Computed values

Ca2AsVO6 (I4/m) | LDA (remark: doubtful) | cell volume per atom 11 Å³ per atom
MnNbPSb (P3m1), at 2 GPa | PBEsol | density of electronic states g(E) within roughly 0.2 eV on either side of the Fermi level 0.490 states/eV per atom | mean carrier speed at the Fermi energy 2.627 10⁵ m/s | spin polarization near E_F -30.82 % | maximum local spin moment 2.010 μ_B
W2MoS6 (P3m1), biaxial ε_∥ = +1.5%, (0001) plane | PET-MAD-S 1.6+D3(BJ) (machine-learned potential) | cell volume per atom 18 Å³ per atom
Y2TaNbO8 (C2), -1.5% uniaxial strain along [010] | MACE-MPA-0 (machine-learned potential) | cell volume per atom 13 Å³ per atom
SrAl2TiO6 (R32) | PBEsol (remark: doubtful) | conduction-band effective mass 1.56 mₑ
Na2Pb6BiSbO12 (R-3) | WC (remark: doubtful: it includes the strain energy of another functional's geometry) | heat of formation -1.2 eV/atom
Y3InO (Pm-3m) | PBEsol | Hill-averaged Poisson ratio 0.253 | polycrystalline longitudinal sound velocity 5.053 km s⁻¹ | transverse elastic wave velocity in the polycrystal 2.904 km s⁻¹ | Debye temperature Θ_D from the average sound velocity 348.0 K
NbWSe4, two-dimensional crystal, +1% in-plane biaxial strain | PBE | work function 5.3 eV
SnP (P63/mmc), started as NiAs type | PET-OMat-S (machine-learned potential) | cell volume per atom 22 Å³ per atom
BiSbTe3 (P2_1/m), biaxial ε_∥ = -0.5%, (001) plane | MACE-MPA-0+D3(BJ) (machine-learned potential) | E(ε) − E(0) 0.273 meV per atom | direction-averaged in-plane stress σ_ip (positive for tension) -0.270 GPa
CdAl2HfO6 (P-3m1), biaxial ε_∥ = +3%, (0001) plane | LDA | cell volume per atom 11 Å³ per atom
zinc-blende InP (F-43m), -1% uniaxial strain along [110] | PBEsol (remark: without LO-TO splitting) | highest optical phonon frequency at Γ 298 cm-1; vs measured: unstrained InP (zinc blende (B3), F-43m): highest zone-centre phonon 306.9 cm⁻¹ (confocal micro-Raman)